Calculated properties

Q: What does PBEsol give for rhombohedral Ge4N8SiSn (No. 160)?
A: The volume is 10.2 Å³ per atom.

Task: estimate the LDA result for monoclinic tin silicide (SnSi7) (No. 11) (+0.8% uniaxial strain along [001]).
Answer: calculated band gap 0.00 eV

Q: What does PBE give for monoclinic manganese iron oxide (Mn2FeO3) (No. 10) (-0.75% biaxial strain in the (001) plane)?
A: The lattice constant a is 5.333 Å, the lattice constant b is 3.082 Å, the lattice constant c is 7.638 Å, the density is 5.654 g/cm³, the mean distance to the nearest neighbour is 2.171 Å and the shortest distance from Mn to its first shell of neighbours is 2.150 Å.

Q: What does r2SCAN give for CsCl-type RuTi (at 4.5 GPa)?
A: The calculated band gap is 0.00 eV.
Experiment gives RuTi (B2, Pm-3m) at ambient pressure a band gap of 0 eV (a metal, no gap).

Task: estimate the PBEsol result for monoclinic cadmium indium vanadium oxide (Cd2InVO6) (No. 12).
Answer: shear modulus (Hill average) 64.51 GPa, Young's modulus (Hill average) 172.8 GPa, Poisson's ratio (Hill average) 0.339, longitudinal speed of sound in a polycrystal 6.176 km/s and transverse speed of sound in a polycrystal 3.048 km/s

Task: estimate the PBEsol result for trigonal indium aluminum antimonide (InAlSb2) (No. 156) (-0.5% biaxial strain in the (0001) plane).
Answer: lowest optical phonon at the zone centre (negative if imaginary) 35.74 cm⁻¹

Task: estimate the PBE result for LaLuAl2O6 (P4/mmm) (on the lattice of LaFeAl2O6).
Answer: mean distance to the nearest neighbour 2.006 Å and mean distance from the Lu site to its 12 nearest neighbours 2.607 Å

Q: What does PBEsol give for rhombohedral Ge3Si7 (No. 160) (+1% biaxial strain in the (0001) plane)?
A: The volume is 21.1 Å³ per atom.

Q: What does PBEsol give for monoclinic titanium molybdenum nitride (TiMoN2) (No. 12) (-0.8% biaxial strain in the (100) plane)?
A: The calculated band gap is 0.00 eV.

Task: estimate the PBEsol result for cubic intermetallic SrZn13 (No. 226) (-3% biaxial strain in the (001) plane).
Answer: volume 14.8 Å³ per atom
Experiment gives unstrained SrZn13 (Fm-3c) a volume of 16.37 Å³/atom (diffraction).

Q: What does WC give for trigonal Al3As2Sb (No. 156) (+1% biaxial strain in the (0001) plane) (remark: doubtful: the gap is so narrow that the bands may be inverted)?
A: The mean electron mass is 0.19 electron masses.

Q: What does r2SCAN give for orthorhombic gallium aluminum phosphide (Ga5AlP6) (No. 21) (+1.2% biaxial strain in the (001) plane)?
A: The lattice constant a is 5.522 Å, the lattice constant b is 16.57 Å, the lattice constant c is 5.399 Å, the density is 3.775 g/cm³, the mean distance to the nearest neighbour is 2.373 Å and the shortest distance from Ga to its first shell of neighbours is 2.371 Å.

Task: estimate the PBE+SOC result for BaReO3 (Pm-3m).
Answer: density of states within about 0.2 eV of the Fermi level 0.592 states/eV per atom

Q: What does PBE give for tetragonal yttrium aluminum oxide (YAlO3) (No. 140)?
A: The energy of formation is -3.25 eV per atom.
Measurements on YAlO3 (perovskite, Pnma) find a formation enthalpy of -1813.4 kJ/mol, or -3.7589 eV/atom (298 K).

Task: estimate the LDA result for AlB3N2Sb2 (P3m1).
Answer: density of states within about 0.2 eV of the Fermi level 0.148 states/eV per atom

Task: estimate the r2SCAN result for rhombohedral B3C3Ce (No. 160) (-1.5% biaxial strain in the (0001) plane) (remark: doubtful: the cells may be in different spin or electronic states, so their differences needn't come from the stated change).
Answer: density of states within about 0.2 eV of the Fermi level 0.444 states/eV per atom